At the DFT-PBEsol level, fluorite-type PtIn$_2$ (pressurized to 2 GPa) (remark: without LO-TO splitting) shows a highest-frequency Γ mode without LO–TO splitting of 146 cm⁻¹. According to EAM (force field), orthorhombic Fe$_5$Ni$_3$ (C222) (remark: doubtful: it relaxed to a cell whose proportions differ from the given one's by over 8%; without LO-TO splitting) has a highest-frequency Γ mode without LO–TO splitting of 460 cm⁻¹. Measurements on unstrained S (orthorhombic S8, Fddd) find a highest zone-centre phonon of 470 cm⁻¹ (powder, Raman). At the PET-OMat-S+D3(BJ) (machine-learned potential) level, trigonal sulphur (P3$_1$21) ((11-20) in-plane biaxial strain of +0.8%) (remark: without LO-TO splitting) shows a highest-frequency Γ mode without LO–TO splitting of 454 cm⁻¹. In the lab, unstrained HgSe (F-43m) shows a highest zone-centre phonon of 133 cm⁻¹ (90 K, Raman scattering). According to PBEsol+D3(BJ)-ATM, zinc-blende mercuric selenide (F-43m) ((111) in-plane biaxial strain of -2.4%) (remark: without LO-TO splitting) has a highest-frequency Γ mode without LO–TO splitting of 146 cm⁻¹. At the DFT-PBE level, orthorhombic TaMoIrAg (Pmm2) (remark: without LO-TO splitting) shows a highest-frequency Γ mode without LO–TO splitting of 225 cm⁻¹. At the DFT-PBE level, ScAlSi2O7 (C2) (remark: without LO-TO splitting) shows a highest-frequency Γ mode without LO–TO splitting of 1063 cm⁻¹. At the DFT-PBEsol level, B1 scandium monosulfide (+2% biaxial strain parallel to (001), zero out-of-plane strain) (remark: without LO-TO splitting) shows a highest-frequency Γ mode without LO–TO splitting of 327 cm⁻¹. According to DFT-PBEsol, rhombohedral Zn$_2$HfSnO$_6$ (R3) (remark: without LO-TO splitting) has a highest-frequency Γ mode without LO–TO splitting of 720 cm⁻¹.